Simulation summary

monoclinic Sc2SnGeO7 (No. 8) / r²SCAN / volume per atom 13.3 Å3/atom
MnCo (Pmma) / MEAM (force field) / volume per atom 11.4 Å3/atom
tetragonal B7N4As3 (No. 119) / r2SCAN+rVV10 / volume per atom 8.9 Å3/atom
CaAg2Te2 (P-3m1) / HSE / volume per atom 27.8 Å3/atom
La2HfZrO7 (Cm), at 15 GPa / PET-MAD-S 1.6 (machine-learned potential) / volume per atom 12.5 Å3/atom
Hg3Zn3Se2S2Te2 (Cm) / r2SCAN+D3(BJ) / volume per atom 26.3 Å3/atom
tetragonal HfZrTi2As2 (No. 107), at 5 gigapascals / DFT-LDA / volume per atom 16.2 Å3/atom
HfTiWN3 (I4mm) / SG4 / volume per atom 10.3 Å3/atom
tetragonal CaRh2GaGe (No. 107) / PET-OMat-S (machine-learned potential) / volume per atom 18.5 Å3/atom
tetragonal MoFe3 (No. 139) / GGA-PBEsol (remark: doubtful) / volume per atom 11.3 Å3/atom
tetragonal Zr2RuHg (No. 123) / r²SCAN / volume per atom 19.5 Å3/atom
AsP3 (P1) / rVV10 / volume per atom 21.3 Å3/atom
monoclinic YNbSe4 (No. 15) / r²SCAN / volume per atom 24.9 Å3/atom
VS (Pnma), +0.5% biaxial strain in the (001) plane / vdW-DF2 / volume per atom 15.4 Å3/atom; vs measured: unstrained VS (Pnma): volume 14.11 Å³/atom (diffraction)
orthorhombic Zn4SSeTe2 (No. 38) / OFR2 / volume per atom 24.2 Å3/atom
Cr3Si-type Ti3Pt, at 1.5 gigapascals / mBEEF / volume per atom 15.5 Å3/atom; vs measured: Ti3Pt (Pm-3n) at ambient pressure: volume 15.91 Å³/atom (diffraction)